Simulation summary

Within r2SCAN, HgIn4P4Se in R3m is found to have a lowest optical phonon at the zone centre (negative if imaginary) of 21.60 cm⁻¹.

Within LDA, AgCu2AsTe4 in #31 is found to have a density of states within about 0.4 eV of the Fermi level of 0.417 states/eV per atom.

Within PBEsol, Mn3FeAl4 in #123 (+3% biaxial (110) strain at constant perpendicular cell length) is found to have a mean distance to the nearest neighbour of 2.523 Å and a shortest distance from Mn to its first shell of neighbours of 2.575 Å.

Within HSE06, NiAuIn4 in #123 is found to have a density of states within about 0.2 eV of the Fermi level of 0.290 states/eV per atom.

TiTa2Si2C5 in #156 was studied in HSEsol (remark: without LO-TO splitting), where its top optical phonon equals 826 cm⁻¹.

AlTe in I4/mcm was studied in LDA, where its calculated band gap equals 0.00 eV.

Within r²SCAN+D3(BJ), Ti3Se4Te2 in P3m1 (on the lattice of Hf3Se4Te2) (remark: doubtful: the average over energy may be far from the value at the Fermi level itself, and can even change the other way) is found to have a density of states within about 0.2 eV of the Fermi level of 0.364 states/eV per atom.

KPS in #11 was studied in LDA, where its volume equals 25.4 Å³ per atom.

LiLuC2O6 in #148 (uniaxial strain ε = +0.8% along [0001]) was studied in PBEsol (remark: without LO-TO splitting), where its top optical phonon equals 1432 cm⁻¹.

CsK2SbO4 in I-42m (at 5 GPa) was studied in r2SCAN, where its static permittivity equals 7.3.

Within SCAN, LaAlSi2 in #164 is found to have a density of states within about 0.2 eV of the Fermi level of 0.284 states/eV per atom.

Sn2Ge3C5Si2 in #1 was studied in PBEsol (remark: doubtful: the cell and its end members may not have kept one structure), where its energy of mixing from SnGe4Si and SnC4Si in the Cm structure equals 116.8 meV/atom.

Within PBEsol, AgGaSe2 (silver gallium selenide) in #166 is found to have a volume of 19.6 Å³ per atom. When AgGaSe2 (I-42d) is measured, the volume is 24.42 Å³/atom (diffraction).

La2Al2TeSe3 in Pm (on the lattice of La2Ga2TeSe3) was studied in HSE06, where its calculated band gap equals 0.57 eV.

AgZn2 in #164 was studied in PBEsol, where its energy of formation equals -0.02 eV per atom.

Cd5ZnSe3STe2 in #8 was studied in r2SCAN, where its mean electron mass equals 0.11 electron masses.

K2SnCd2Te4 in #12 was studied in PET-OMat-S (machine-learned potential) (remark: without LO-TO splitting), where its top optical phonon equals 157 cm⁻¹.

Within PBEsol, TiNb3C2P2 in #156 is found to have a density of states within about 0.2 eV of the Fermi level of 0.266 states/eV per atom, a shear modulus (Hill average) of 152.9 GPa, a Young's modulus (Hill average) of 376.2 GPa, an elastic constant C11 of 387.2 GPa, an elastic constant C12 of 122.0 GPa and an elastic constant C13 of 167.9 GPa.

RbAlS2 in #15 was studied in PBEsol+D3(BJ)+SOC, where its hole mass (harmonic mean over directions) equals 1.655 m_e.

Mn2RhB2 in #65 (strained +4.5% in shear between [010] and [001]) was studied in r2SCAN, where its density of states within about 0.2 eV of the Fermi level equals 0.370 states/eV per atom, its spin polarisation near the Fermi level equals 23.30 %, its largest spin moment on one atom equals 3.082 μB, its energy relative to the unstrained cell equals 10.12 meV/atom and its shear stress equals 7.185 GPa.

Within r²SCAN+D3(BJ)-ATM, NaAg3ZrSe4 in #215 (+2% biaxial (111) strain at constant perpendicular cell length) is found to have a calculated smallest direct gap of 1.990 eV.

Within HSEsol, 3R-niobium disulfide (+0.5% isotropic strain within the (0001) plane) is found to have a density of states within about 0.2 eV of the Fermi level of 0.753 states/eV per atom and a mean Fermi velocity of 2.732 10⁵ m/s.

LaZrTaO6 in #163 was studied in PBEsol, where its mean electron mass equals 1.75 electron masses.

Within PBEsol, CaPtN in #131 (remark: without LO-TO splitting) is found to have a top optical phonon of 902 cm⁻¹.